DFT results

Crystal; Space group; Case; Functional; Result; experiment
YSc₂AlN₄; Cm, no. 8; -; GGA-PBEsol; "a-axis lattice constant 10.45 angstrom; cell parameter along the b axis 3.152 angstrom; c lattice constant 5.595 angstrom; ρ_calc 4.772 g/cm³; average nearest-neighbour interatomic distance 2.144 angstrom; conventional unit cell angle β 98.66 degrees"; -
ScSi₂NbO₈; I4̄m2, no. 119; -; GGA-PBEsol; "a-axis lattice constant 6.488 angstrom; c lattice constant 5.916 angstrom; ρ_calc 4.295 g/cm³; average nearest-neighbour interatomic distance 1.704 angstrom; avg. distance from Si to its 4 NNs 1.631 angstrom"; -
TiNbN₂; P6̄m2, no. 187; -; GGA-PBEsol; "a-axis lattice constant 2.906 angstrom; c lattice constant 5.519 angstrom; ρ_calc 6.942 g/cm³; average nearest-neighbour interatomic distance 2.164 angstrom; smallest interatomic separation 2.156 angstrom"; -
Sc₂AlInN₄; Cm, no. 8; -; GGA-PBEsol; "a-axis lattice constant 10.39 angstrom; cell parameter along the b axis 3.131 angstrom; c lattice constant 5.396 angstrom; ρ_calc 5.518 g/cm³; average nearest-neighbour interatomic distance 2.153 angstrom; conventional unit cell angle β 99.47 degrees"; -
HfSiC₂; P3m1, no. 156; -; r²SCAN; "a-axis lattice constant 3.303 angstrom; c lattice constant 16.59 angstrom"; -
Al₄P₃As; Cm, no. 8; -; GGA-PBEsol; "a-axis lattice constant 12.96 angstrom; cell parameter along the b axis 3.909 angstrom; c lattice constant 6.768 angstrom; ρ_calc 2.712 g/cm³; average nearest-neighbour interatomic distance 2.379 angstrom; conventional unit cell angle β 100.0 degrees"; -
ScNiSi; Pnma, no. 62; hafnium on the scandium site, doped with 25% hafnium; GGA-PBE; "a-axis lattice constant 6.427 angstrom; cell parameter along the b axis 3.999 angstrom; c lattice constant 6.963 angstrom; mean dopant-site bond length (CN = 16) 2.982 angstrom; volume change per atom -0.446 %"; -
BeZn₄SeTe₄; Cm, no. 8; aluminum on the zinc site (site 4 of 4), 1 in every 12 substituted; GGA-PBEsol; "a-axis lattice constant 7.280 angstrom; cell parameter along the b axis 4.179 angstrom; c lattice constant 17.22 angstrom; mean dopant-site bond length (CN = 4) 2.649 angstrom; volume change per atom 1.168 %"; -
Os₄Cd₃Si₃; C2/m, no. 12; -; r²SCAN; "a-axis lattice constant 14.30 angstrom; cell parameter along the b axis 3.009 angstrom; c lattice constant 7.223 angstrom; ρ_calc 12.94 g/cm³; average nearest-neighbour interatomic distance 2.516 angstrom; conventional unit cell angle β 102.5 degrees"; -
rock-salt ScP; Fm-3m; -; GGA-PBE; "a-axis lattice constant 5.313 angstrom; ρ_calc 3.363 g/cm³; average nearest-neighbour interatomic distance 2.657 angstrom; smallest interatomic separation 2.657 angstrom"; a = 5.309 Å (NaCl type, 298 K), density 3.28 g/cm³ (X-ray)
VCoSi; I-4m2; Ni substituting for Co, under -1% of biaxial strain in the (001) plane (on the ordered crystal's own axes), 12.5% Ni; GGA-PBEsol; "a-axis lattice constant 3.753 angstrom; c lattice constant 5.417 angstrom; mean dopant-site bond length (CN = 8) 2.334 angstrom; volume change per atom 0.209 %"; -
SnGeSTe; R3m, no. 160; antimony on the tellurium site, 1 in every 7 substituted; r²SCAN; "a-axis lattice constant 4.081 angstrom; c lattice constant 22.41 angstrom; mean dopant-site bond length (CN = 3) 2.746 angstrom; volume change per atom 0.168 %"; -
C49 titanium disilicide; -; -; GGA-PBEsol; "a-axis lattice constant 3.518 angstrom; cell parameter along the b axis 13.35 angstrom; c lattice constant 3.556 angstrom"; TiSi2 (Cmcm): a = 3.55, b = 13.49, c = 3.55 Å (film, X-ray diffraction, on the paper's own axes)
MoSeTe; C2/m, no. 12; -; rev-vdW-DF2; "a-axis lattice constant 27.96 angstrom; cell parameter along the b axis 3.426 angstrom; c lattice constant 5.922 angstrom; ρ_calc 7.210 g/cm³; average nearest-neighbour interatomic distance 2.602 angstrom; conventional unit cell angle β 100.8 degrees"; -
Ga₃Al₂P₄As; Imm2, no. 44; -; GGA-PBE; "a-axis lattice constant 3.929 angstrom; cell parameter along the b axis 19.62 angstrom; c lattice constant 5.549 angstrom"; -
IGZO; R3m, no. 160; -; GGA-PBE; "a-axis lattice constant 3.356 angstrom; c lattice constant 26.11 angstrom"; -
SiNb₂N₃; P3̄m1, no. 164; -; GGA-PBE; "a-axis lattice constant 2.857 angstrom; c lattice constant 8.329 angstrom; ρ_calc 7.216 g/cm³; average nearest-neighbour interatomic distance 2.062 angstrom; smallest interatomic separation 1.939 angstrom"; -
Co2Si; Pnma; Al substituting for Si, 1 in 8; GGA-PBE; "a-axis lattice constant 4.878 angstrom; cell parameter along the b axis 3.734 angstrom; c lattice constant 7.054 angstrom; mean dopant-site bond length (CN = 10) 2.453 angstrom; volume change per atom 0.850 %"; -
SnGe₄; C2/m, no. 12; phosphorus on the germanium site (site 1 of 4), doped with 4.17% phosphorus; GGA-PBE; "a-axis lattice constant 13.91 angstrom; cell parameter along the b axis 4.219 angstrom; c lattice constant 10.26 angstrom; mean dopant-site bond length (CN = 4) 2.522 angstrom; volume change per atom 0.094 %"; -
Pb₂WO₅; C2/m, no. 12; vanadium on the tungsten site, 1 in every 4 substituted; r²SCAN; "a-axis lattice constant 13.91 angstrom; cell parameter along the b axis 5.756 angstrom; c lattice constant 7.268 angstrom; mean dopant-site bond length (CN = 4) 1.721 angstrom; volume change per atom -4.710 %"; -
Co₄SiGe₃; R3, no. 146; gallium on the silicon site, 1 in every 4 substituted; GGA-PBE; "a-axis lattice constant 6.513 angstrom; c lattice constant 7.963 angstrom; mean dopant-site bond length (CN = 13) 2.671 angstrom; volume change per atom 0.789 %"; -
HfZrS₄; P2/m, no. 10; -; PBE+D3(BJ); "a-axis lattice constant 5.731 angstrom; cell parameter along the b axis 3.620 angstrom; c lattice constant 6.265 angstrom; ρ_calc 5.084 g/cm³; average nearest-neighbour interatomic distance 2.543 angstrom; conventional unit cell angle β 90.03 degrees"; -
trigonal tellurium; -; -; GGA-PBE; "a-axis lattice constant 4.518 angstrom; c lattice constant 5.953 angstrom"; a = 4.45, c = 5.93 Å (α)
Sn₂GeSiO₈; Cmm2, no. 35; antimony on the tin site (site 2 of 2), 1 in every 4 substituted; GGA-PBE; "a-axis lattice constant 6.517 angstrom; cell parameter along the b axis 6.531 angstrom; c lattice constant 6.112 angstrom; mean dopant-site bond length (CN = 6) 2.093 angstrom; volume change per atom 1.652 %"; -